{"formula": "WCl3Br", "sg": "Immm", "case": "neutral Br self-interstitial (Br_i), periodic cell with 30 atoms", "xc": "rev-vdW-DF2", "remark": "doubtful: the moment doesn't fit the electron count, so bands are partly filled on this k-mesh", "total spin moment ms of the cell [μ_B]": 0.547, "maximum local spin moment [μ_B]": 0.143}
{"formula": "Nb3Ta", "sg": "Fmmm", "xc": "DFT (PBEsol)", "density of electronic states g(E) within roughly 0.4 eV on either side of the Fermi level [states/eV per atom]": 1.379}
{"formula": "theta-TaN", "sg": "P-6m2", "case": "As substituting for N, 1 in 18", "xc": "DFT (r2SCAN)", "density of electronic states g(E) within roughly 0.4 eV on either side of the Fermi level [states/eV per atom]": 0.044}
{"formula": "D03 Fe3Ga", "case": "substitutional Ni on the Fe site (NiFe) (next to 8 Fe), 1 of 24 replaced", "xc": "r2SCAN+rVV10", "density of electronic states g(E) within roughly 0.4 eV on either side of the Fermi level [states/eV per atom]": 0.789, "spin polarization near EF [%]": -57.42, "total spin moment ms of the cell [μ_B]": 58.77, "maximum local spin moment [μ_B]": 2.713}
{"formula": "RuPt", "sg": "P4/nmm", "case": "neutral Pt-site vacancy (VPt), Ru-rich limit, 36-atom supercell", "xc": "hybrid DFT (HSE06)", "remark": "doubtful: it includes the strain energy of another functional's geometry", "energy of formation [eV]": 1.96}
{"formula": "NaO3 (sodium ozonide)", "sg": "Imm2", "case": "(010) facet, 13.5 Å thick film", "xc": "DFT (r2SCAN)", "surface energy γ [J/m2]": 0.61}
{"formula": "CaAg2ZnF8", "sg": "C2/m", "case": "(010) surface, 3.4 Å film", "xc": "r2SCAN+D3(BJ)", "density of electronic states g(E) within roughly 0.2 eV on either side of the Fermi level [states/eV per atom]": 0.667}
{"formula": "Cd2HgTe3", "sg": "P-4m2", "case": "neutral Te-on-Hg antisite, 24-atom cell, from the pure elements", "xc": "optB88-vdW", "remark": "doubtful: it includes the strain energy of another functional's geometry", "energy of formation [eV]": 1.55}
{"formula": "Ni6Zn8Ga (0001) surface", "sg": "R-3", "case": "9.7 Å thick film", "xc": "HSE12s", "density of electronic states g(E) within roughly 0.2 eV on either side of the Fermi level [states/eV per atom]": 0.401}
{"formula": "AlBP2 (100) surface", "sg": "Pmn21", "case": "15.5 Å thick film", "xc": "r2SCAN+D3(BJ)", "ionization energy [eV]": 5.27}
{"formula": "hcp yttrium", "xc": "WC", "density of electronic states g(E) within roughly 0.4 eV on either side of the Fermi level [states/eV per atom]": 1.668}
{"formula": "C15 ZrMo2", "sg": "Fd-3m", "case": "substitutional Ta on the Zr site (TaZr), 1 of 8 replaced", "xc": "DFT (r2SCAN)", "a-axis length [Å]": 7.576, "⟨dNN⟩ (dopant site, 16-fold coordination) [Å]": 3.160, "atomic volume change ΔΩ/Ω0 [%]": -0.851}
{"formula": "Lu2Si2O7 (lutetium pyrosilicate)", "sg": "P21/c", "case": "neutral He in an interstitial position (He_i), periodic cell with 44 atoms", "xc": "hybrid DFT (HSE06)", "calculated width of the largest electronic gap close to EF [eV]": 6.792, "calculated occupied-unoccupied gap [eV]": 6.792, "measured": "undoped Lu2Si2O7 (C2/m): optical gap 7.15 eV (10 K, exciton peak in synchrotron VUV luminescence excitation)"}
{"formula": "Ni5AsTe2", "sg": "I4/mmm", "case": "two-dimensional crystal, 2-layer-thick film", "xc": "r2SCAN+rVV10", "density of electronic states g(E) within roughly 0.2 eV on either side of the Fermi level [states/eV per atom]": 0.683}
{"formula": "FrRbMnF5", "sg": "Pmmm", "xc": "TM", "maximum local spin moment [μ_B]": 3.604}
{"formula": "WReS3Se", "sg": "Cm", "case": "sheet, 3 layers", "xc": "HISS+SOC", "density of electronic states g(E) within roughly 0.2 eV on either side of the Fermi level [states/eV per atom]": 0.322}